{"formula": "Y₂CuAl₃(112̄0) slab", "sg": "P3m1", "case": "4.4 Å film", "xc": "HISS", "theoretical band gap [eV]": 0.00}
{"formula": "PbCdSn₂Te₄", "sg": "Pmmm", "xc": "MS-PBEl", "theoretical band gap [eV]": 0.00}
{"formula": "CdHg₂S₃(100) slab", "sg": "Cmc2₁", "case": "12.4 Å film", "xc": "HSE", "theoretical band gap [eV]": 1.95}
{"formula": "ordered PbS₀.₆Te₀.₄(010) slab", "sg": "R3̄m", "case": "4.3 Å film", "xc": "HSE", "theoretical band gap [eV]": 1.93}
{"formula": "Ca₄GeS₅", "sg": "I4", "xc": "TASK", "theoretical band gap [eV]": 3.20}
{"formula": "BaPtZnIn(112̄0) slab", "sg": "R3m", "case": "9.0 Å film", "xc": "HISS+SOC", "theoretical band gap [eV]": 0.00}
{"formula": "AgCo₄MnTe₅Se₃", "sg": "Cm", "xc": "HSE", "theoretical band gap [eV]": 0.00}
{"formula": "Cs₂Ni₃Te₄(110) slab", "sg": "Fmmm", "case": "5.7 Å film", "xc": "WC", "theoretical band gap [eV]": 0.00}
{"formula": "SrCaGe", "sg": "P4/nmm", "case": "(100) surface, 7.3 Å film", "xc": "r²SCAN", "theoretical band gap [eV]": 0.00}
{"formula": "Au₂Cu(010) slab", "sg": "Pnma", "case": "8.0 Å film", "xc": "r²SCAN", "theoretical band gap [eV]": 0.00}
{"formula": "CaMgAu2", "case": "(10-10) film, about 9 Å thick (on the ordered crystal's own axes)", "xc": "DFT-LDA", "theoretical band gap [eV]": 0.00}
{"formula": "LuIrSn", "sg": "P6̄2m", "xc": "HSE12", "theoretical band gap [eV]": 0.00}
{"formula": "wurtzite MnTe", "sg": "P63mc", "case": "(11-20) surface, 4.4 Å film", "xc": "optB86b-vdW", "remark": "not the ground state", "theoretical band gap [eV]": 0.26, "experimental value": "MnTe (P63mc): band gap 2.4 eV (film, UV-Vis absorption)"}
{"formula": "MgRh₂Si(001) slab", "sg": "Cmcm", "case": "7.0 Å film", "xc": "HISS", "theoretical band gap [eV]": 0.00}
{"formula": "Sc3PdGe3", "sg": "C2/m", "xc": "GGA-PBEsol", "theoretical band gap [eV]": 0.00}
{"formula": "VHf₂TaC₄(112̄0) slab", "sg": "R3̄m", "case": "7.9 Å film", "xc": "HSE", "theoretical band gap [eV]": 0.00}
{"formula": "SrMnSi", "case": "(100)-oriented slab, about 10 Å thick (on the ordered crystal's own axes), with La for the outermost Sr", "xc": "HSE", "theoretical band gap [eV]": 0.00}
{"formula": "CrRu3", "sg": "P63/mmc", "case": "(10-10) surface, 11.5 Å film", "xc": "rev-vdW-DF2", "theoretical band gap [eV]": 0.00}
{"formula": "CuHfNS", "sg": "R-3m", "case": "(11-20) surface, 5.4 Å film", "xc": "HSE12", "theoretical band gap [eV]": 1.71}
{"formula": "TaW₂Mo₄(010) slab", "sg": "Cm", "case": "7.9 Å film", "xc": "HSE12s", "theoretical band gap [eV]": 0.00}
{"formula": "PrSn₂(100) slab", "sg": "Cmmm", "case": "4.5 Å film", "xc": "GGA-PBEsol", "theoretical band gap [eV]": 0.00}
{"formula": "TaNbMoP₃(010) slab", "sg": "Amm2", "case": "8.1 Å film", "xc": "r²SCAN+SOC", "theoretical band gap [eV]": 0.00}
{"formula": "La₃Zn₂Sn₂(010) slab", "sg": "Immm", "case": "9.0 Å film", "xc": "r²SCAN+SOC", "theoretical band gap [eV]": 0.00}
{"formula": "CaZnAl(100) slab", "sg": "Imm2", "case": "4.5 Å film", "xc": "HSE", "theoretical band gap [eV]": 0.00}